DFT results

Calculations on tetragonal bismuth oxytelluride (space group I4/mmm, tetragonal) (+0.8% biaxial strain in the (100) plane) with DFT (r2SCAN) yield a density of states within about 0.2 eV of the Fermi level of 0.029 states/eV per atom, an energy relative to the unstrained cell of 0.907 meV/atom and a mean in-plane stress, positive in tension of 1.024 GPa.
With r2SCAN-L, we obtain for orthorhombic Ba2Ca2ZnCu (space group Amm2, orthorhombic) a density of states within about 0.2 eV of the Fermi level of 1.002 states/eV per atom.
With DFT (PBEsol), we obtain for monoclinic Sr2MnWO6 (space group P21/c, monoclinic) (+0.8% biaxial strain in the (100) plane) (remark: not the ground state; doubtful: the gap is so narrow that the bands may be crossed or inverted) a calculated band gap of 0.0 eV.
With DFT (PBEsol), we obtain for orthorhombic RePt3O6 (space group Cmmm, orthorhombic) a density of states within about 0.2 eV of the Fermi level of 0.565 states/eV per atom.
With hybrid DFT (HSE06), we obtain for MgCd5S5Se (space group P3m1) a calculated band gap of 1.9 eV.
Calculations on Ca3LuNP2 (space group Immm) with MACE-MPA-0+D3(BJ) (machine-learned potential) yield a bulk modulus of 69 GPa.
With vdW-DF2, we obtain for InAl3N2As2 (space group R3m) a density of states within about 0.2 eV of the Fermi level of 0.104 states/eV per atom.
Calculations on MgZn6S6Se (space group R3m) (+1% biaxial strain in the (0001) plane) with DFT (r2SCAN) yield a lattice constant a of 3.901 Å, a lattice constant c of 65.92 Å, a density of 3.945 g/cm³, a mean distance to the nearest neighbour of 2.352 Å, a shortest distance from S to its first shell of neighbours of 2.330 Å and a longest distance from S to its first shell of neighbours of 2.451 Å.
With DFT (PBEsol), we obtain for monoclinic Cs2Pt4SeS5 (space group Cm, monoclinic) a calculated band gap of 1.2 eV.
Calculations on tetragonal IrGa4Al (space group I4/mcm, tetragonal) with DFT (r2SCAN) yield a volume of 17 Å³/atom.
With PBEsol+SOC, we obtain for tetragonal Cr3PtN (space group P-4m2, tetragonal) a magnetic moment of 0.0 μB/atom.
With EAM (force field), we obtain for rhombohedral Ti3Ag3Pd2 (space group R-3m, rhombohedral) an elastic constant C44 of 28.08 GPa, a Poisson's ratio (Hill average) of 0.374, a longitudinal speed of sound in a polycrystal of 4.537 km/s, a transverse speed of sound in a polycrystal of 2.036 km/s and an elastic Debye temperature of 266.1 K.
Calculations on rhombohedral Au2SnSb2 (space group R-3m, rhombohedral) (-3% biaxial strain in the (0001) plane) with DFT (r2SCAN) yield a calculated band gap of 0.0 eV.
Calculations on monoclinic MgCdScN (space group P2/m, monoclinic) with HISS yield a density of states within about 0.4 eV of the Fermi level of 0.265 states/eV per atom.
With DFT (r2SCAN), we obtain for trigonal Zr3NbAl2C2 (space group P3m1, trigonal) (+2% biaxial strain in the (0001) plane) a strain normal to the (0001) plane of -1.366 %.
Calculations on tetragonal cadmium gallate (space group P-42m, tetragonal) with DFT (r2SCAN) yield a volume of 14 Å³/atom.
With hybrid DFT (HSE06), we obtain for orthorhombic LaAgO3 (space group Ama2, orthorhombic) a calculated band gap of 2.7 eV.
With DFT (PBEsol), we obtain for Ge4SiC (space group P3m1) (-2% biaxial strain in the (0001) plane) a volume of 18 Å³/atom.
With DFT (PBEsol), we obtain for Ti2InGe (space group P4/mmm) an elastic Debye temperature of 306.1 K.
Calculations on trigonal W2Ti2S3Te5 (space group P3m1, trigonal) with OFR2 yield a density of states within about 0.4 eV of the Fermi level of 0.403 states/eV per atom.
Calculations on ZrNbSi2Sb2 (space group P4mm) with PET-OMAD-S (machine-learned potential) yield an elastic constant C44 of 94.93 GPa, a Poisson's ratio (Hill average) of 0.216, a longitudinal speed of sound in a polycrystal of 5.749 km/s, a transverse speed of sound in a polycrystal of 3.459 km/s and an elastic Debye temperature of 428.2 K.
With r2SCAN+D3(BJ), we obtain for orthorhombic ZrSPo (space group Pnma, orthorhombic) a volume of 28 Å³/atom.
Calculations on rhombohedral Sc2S2Se (space group R-3m, rhombohedral) with CAM-B3LYP yield a calculated smallest direct gap of 6.133 eV.
With DFT (PBEsol), we obtain for monoclinic CoNi5 (space group C2/m, monoclinic) (-1% biaxial strain in the (001) plane) a density of states within about 0.2 eV of the Fermi level of 1.290 states/eV per atom, a spin polarisation near the Fermi level of -75.49 %, a largest spin moment on one atom of 1.689 μB, an energy relative to the unstrained cell of 3.371 meV/atom and a mean in-plane stress, positive in tension of -5.170 GPa.
With DFT (r2SCAN), we obtain for tetragonal MgLuAg2 (space group P4/mmm, tetragonal) an elastic constant C13 of 61.65 GPa, an elastic constant C33 of 104.7 GPa, an elastic constant C44 of 40.05 GPa, a Poisson's ratio (Hill average) of 0.314, a longitudinal speed of sound in a polycrystal of 3.640 km/s and a transverse speed of sound in a polycrystal of 1.894 km/s.
Calculations on cubic NaYbF3 (space group Pm-3m, cubic) with DFT (PBEsol) yield a volume of 16 Å³/atom.
Calculations on orthorhombic carbon dioxide (space group Pbcn, orthorhombic) with HSE06+D3 yield a volume of 15 Å³/atom. When CO2 (Pa-3) is measured, the volume is 14.82 Å³/atom (150 K, diffraction).
Calculations on monoclinic C10H10Br4N2Pt (space group C2/m, monoclinic) with GW (G0W0 from HSE06) yield a calculated smallest direct gap of 3.039 eV.
Calculations on FrCs2Ag3Sb2 (space group R-3m) with DFT (r2SCAN) yield a bulk modulus of 18 GPa.
Calculations on BaVP2 (space group P4/nmm) with SOGGA (remark: doubtful: it includes the strain energy of another functional's geometry) yield a formation energy of -0.8 eV/atom.
With GFN1-xTB (tight binding), we obtain for monoclinic ordered Si0.5Ge0.3Sn0.2 (space group Cm, monoclinic) (-1.5% uniaxial strain along [001]) an energy relative to the unstrained cell of 1.893 meV/atom and a uniaxial stress, positive in tension of -1.673 GPa.
With hybrid DFT (HSE06), we obtain for orthorhombic MgHgZn3Se5 (space group Imm2, orthorhombic) a calculated band gap of 1.7 eV.